Calculated properties

Q: What does r2SCAN, with faces that PET-OMat relaxed and DFT didn't give for Mg2Hf3 intermetallic (P-3m1) (face: (0 0 1))?
A: The E_form (5 nm NP, MLFF-only slab relaxation) is 0.255 eV/atom.

Task: estimate the Quantum ESPRESSO (PBE, equivalent core) result for a surface of H2N–Si–NH–Si(O)–OCH3 dimers.
Answer: O 1s chemical shift 0.55 eV and ΔE_B(Si 2p) of the left atom 1.24 eV

Task: estimate the r2SCAN+rVV10 result for NaLaSiSe4 (P212121).
Answer: cell volume per atom 28.0 A^3/atom

Task: estimate the r2SCAN+rVV10 result for the barium copper sulfide BaCu2S2 (Pnma).
Answer: cell volume per atom 18.9 A^3/atom
In the lab, it shows a volume of 19.51 Å³/atom (diffraction).